Calculated properties

According to GGA-PBEsol, BaLaZr2O6 (space group P4/mmm) (remark: without LO-TO splitting) has a highest phonon wavenumber at q = 0 (without LO–TO splitting) of 712 1/cm.
At the HSE06+D3(BJ) level, ordered GaBr0.25Cl0.75 (space group Cm) (remark: doubtful: it relaxed to a cell whose proportions differ from the given one's by over 8%) shows an average electron effective mass of 0.19 m0.
According to PET-MAD-S 1.6 (machine-learned potential), Ag3In (space group P63/mmc) has an average volume per atom of 18.3 Å3/atom. Measurements on Ag3In (Pm-3m) find a volume of 17.79 Å³/atom (diffraction).
At the MS-PBEl level, calcium zirconate (space group R-3) shows an average electron effective mass of 2.01 m0.
According to HSE, MgNbRh2 (space group P4/mmm) (remark: doubtful: it includes the strain energy of another functional's geometry) has an E_form of -0.63 eV per atom.
At the MACE-MPA-0+D3(BJ) (machine-learned potential) level, InGa3Te3S (space group P3m1) (pressure: 1 GPa) shows an average volume per atom of 28.1 Å3/atom.
According to HSE, Sn7C (space group Pmm2) (remark: without LO-TO splitting) has a highest phonon wavenumber at q = 0 (without LO–TO splitting) of 524 1/cm.
At the HSE level, SrNi2As2 (space group I4/mmm) (+1.5% isotropic strain within the (100) plane) (remark: without LO-TO splitting) shows a highest phonon wavenumber at q = 0 (without LO–TO splitting) of 230 1/cm.
According to HSE, WRu4Al3 (space group I4/mmm) (-1.5% [100] uniaxial strain) (remark: without LO-TO splitting) has a highest phonon wavenumber at q = 0 (without LO–TO splitting) of 384 1/cm.
According to r²SCAN, CoAl2Cu (space group P4/mmm) has an average volume per atom of 12.2 Å3/atom.
At the HSE level, RhNiSi4 (space group R-3m) shows an average volume per atom of 13.9 Å3/atom.
At the PET-OMat-S (machine-learned potential) level, TaMoAu (space group Cmmm) (remark: doubtful: the cell and its end members may not have kept one structure) shows a mixing energy relative to Ta2Au and Mo2Au in the Fmmm structure of -78.31 meV/atom.
According to SevenNet-l3i5 (machine-learned potential), CdCu2Zn2Se5 (space group R3m) has a second-order elastic constant C44 of 9.01 GPa, a ν (Hill average) of 0.394, a longitudinal sound speed in the polycrystalline material of 3.650 km/s, a transverse acoustic velocity vT in polycrystalline form of 1.528 km/s and a ΘD (elastic) of 179.7 K.
According to HSE, CdZnGeO4 (space group Imma) (on the lattice of CdZnSnO4) has a theoretical direct gap Eg,dir of 1.884 eV.
At the PET-OMat-S (machine-learned potential) level, ZrTiAu (space group I4mm) shows an E_form of -0.41 eV per atom.
According to HSE, Ti3MoAl2C2 (space group P3m1) has a bulk modulus B0 of 167 GPa.
According to r²SCAN, Li3LaBi2 (space group P-3m1) has a minimum optical phonon frequency ω_min at the Γ point (imaginary modes negative) of 63.35 1/cm.
According to DFT-LDA, RbCd4P2As (space group R-3m) has an E_form of -0.19 eV per atom.
According to HSE, ordered Sr0.25Ca0.75Se2 (space group P2) has an average distance d_avg from Sr to the 8 nearest atoms of 3.166 Å and an average distance d_avg from Ca to the 8 nearest atoms of 3.083 Å.
At the HSE level, BaPdZn2 (space group R-3m) (biaxially strained by +3.6% in the (0001) plane, cell otherwise fixed) (remark: without LO-TO splitting) shows a highest phonon wavenumber at q = 0 (without LO–TO splitting) of 133 1/cm.
According to PET-OMAD-S (machine-learned potential), LiSnAs (space group R-3m) has a second-order elastic constant C44 of 33.43 GPa, a ν (Hill average) of 0.245, a longitudinal sound speed in the polycrystalline material of 3.766 km/s, a transverse acoustic velocity vT in polycrystalline form of 2.190 km/s and a ΘD (elastic) of 258.8 K.
At the GGA-PBEsol level, NaIrSe2 (space group R3m) shows a minimum optical phonon frequency ω_min at the Γ point (imaginary modes negative) of 100.6 1/cm.
According to HSE, Nb2VMn3 (space group P4/mmm) (+1% isotropic strain within the (110) plane) has a minimum optical phonon frequency ω_min at the Γ point (imaginary modes negative) of 113.9 1/cm.
According to HSE, L1₂-ordered Pt3Ag (+0.8% isotropic strain within the (001) plane) has an average volume per atom of 15.6 Å3/atom. Experiment gives unstrained Pt3Ag (Pm-3m) a volume of 14.83 Å³/atom (diffraction).